When CuFeRh2F12 (space group P-1) is calculated with r2SCAN (remark: doubtful: it includes the strain energy of another functional's geometry), the energy of formation is -1.98 eV/atom.

When trigonal SrSi$_{2}$ (space group P$\bar{3}$m1) is calculated with rSCAN (remark: doubtful: it includes the strain energy of another functional's geometry), the energy of formation is -0.40 eV/atom. In the lab, SrSi2 (I41/amd) shows a formation enthalpy of -120.9 kJ/mol (298 K, Knudsen effusion mass spectrometry and weight loss).